According to DFT-PBE, tetragonal BaSnPb$_2$O$_6$ in P4/mmm (on the lattice of BaSnZr2O6) (remark: doubtful) has a mean density of states in a window of roughly ±0.2 eV centred on E$_F$ of 0.055 states/eV per atom.
According to MACE-MPA-0 (machine-learned potential), B1 caesium fluoride has an atomic volume of 28 A^3/atom. In the lab, it shows a volume of 27.11 Å³/atom (diffraction).
At the rev-vdW-DF2 level, monoclinic MoSn$_2$S$_6$ in C2/m (-3.6% biaxial strain in the (001) plane, other dimensions held) shows a theoretical band gap of 0.0 eV.
At the DFT-PBE level, hexagonal tin(IV) oxide (SnO$_2$) in P6$_4$22 shows an atomic volume of 23 A^3/atom. In experiments on SnO2 (P42/mnm), the volume is 11.91 Å³/atom (diffraction).